Calculated properties

Within r2SCAN, PdZn₄ in Cmmm, orthorhombic is found to have a V/N of 14.2 A^3/atom. Within r2SCAN, ScZr3Sn in P-1 is found to have a V/N of 22.9 A^3/atom. GdFe₂B₂ in I4/mmm, tetragonal was studied in r2SCAN, where its V/N equals 12.3 A^3/atom. Ca₃Ti₂O₇ in Pbcn, orthorhombic was studied in r2SCAN, where its V/N equals 11.9 A^3/atom. ordered Ta₀.₅Nb₀.₅Ge₂ in C2/m, monoclinic was studied in r2SCAN, where its V/N equals 16.2 A^3/atom. Within r2SCAN, CaAgF₅ in P2₁/c, monoclinic is found to have a V/N of 13.7 A^3/atom. Within r2SCAN+rVV10, AgSc₂Se₄ in Fd3̄m, cubic is found to have a V/N of 24.6 A^3/atom. Pd₂RuF₈ in C2/m, monoclinic was studied in r2SCAN, where its V/N equals 13.2 A^3/atom. Within r2SCAN, Pt₂InBi₂ in P2₁/m, monoclinic is found to have a V/N of 25.1 A^3/atom. Cs₂KPmCl₆ in P2₁/c, monoclinic was studied in r2SCAN+rVV10, where its V/N equals 34.8 A^3/atom. Within r2SCAN+rVV10, La₄YTe₅ in I4/m, tetragonal is found to have a V/N of 32.7 A^3/atom. Cs₂TlIF₂ in P4/mmm, tetragonal was studied in r2SCAN+rVV10, where its V/N equals 32.6 A^3/atom. C₁₅H₉BrN₆O₈ in P1̄, triclinic was studied in r2SCAN+rVV10, where its V/N equals 10.5 A^3/atom. Within r2SCAN+rVV10, C₁₈H₂₈Br₂O₂ in P1̄, triclinic is found to have a V/N of 9.0 A^3/atom. Within r2SCAN, Ca₄RhIr in C2/c, monoclinic is found to have a V/N of 26.0 A^3/atom. MgSnI₄ in C2/m, monoclinic was studied in r2SCAN+rVV10, where its V/N equals 37.8 A^3/atom. Within r2SCAN, Hf₅Fe₄Rh in P4/mmm, tetragonal is found to have a V/N of 15.8 A^3/atom. Within r2SCAN, Hf₂Pt₃Au₃ in R32, rhombohedral is found to have a V/N of 17.4 A^3/atom. Within r2SCAN+rVV10, C₁₀H₉FN₂O₄ in P1̄, triclinic is found to have a V/N of 8.8 A^3/atom. Within r2SCAN+rVV10, Sb₂TeSe₂ in Pnma, orthorhombic is found to have a V/N of 31.5 A^3/atom. Measurements on Sb2TeSe2 (R3m) find a volume of 28.79 Å³/atom (diffraction). Within r2SCAN+rVV10, ReTe₂ in P1̄, triclinic is found to have a V/N of 25.8 A^3/atom. Within r2SCAN, Ba₂YbSeO₆ in Fm3̄m, cubic is found to have a V/N of 14.2 A^3/atom. Within r2SCAN+rVV10, Ac₄AlTe₃ in Pm3̄m, cubic is found to have a V/N of 37.3 A^3/atom. Ba₂BiNbO₆ in C2/m, monoclinic was studied in r2SCAN, where its V/N equals 15.8 A^3/atom. Within r2SCAN, Mn₂Ir₅GeB₂ in P4/mbm, tetragonal is found to have a V/N of 12.8 A^3/atom. Within r2SCAN, LiCo5Al6 in Cmmm is found to have a V/N of 11.7 A^3/atom. Cs₂Ho₂NpSe₆ in C2/m, monoclinic was studied in r2SCAN+rVV10, where its V/N equals 34.1 A^3/atom. La4CoZn2 in P21/m was studied in r2SCAN, where its V/N equals 27.4 A^3/atom. Within r2SCAN, PdCr₂Se₄ in Fd3̄m, cubic is found to have a V/N of 20.7 A^3/atom. Within r2SCAN, Cd₆SnO₈ in Fm3̄m, cubic is found to have a V/N of 13.7 A^3/atom. Ti₃PtC in R3̄c, rhombohedral was studied in r2SCAN, where its V/N equals 14.2 A^3/atom. Ba2CrPuO6 in Fm-3m was studied in r2SCAN+U, where its V/N equals 14.2 A^3/atom.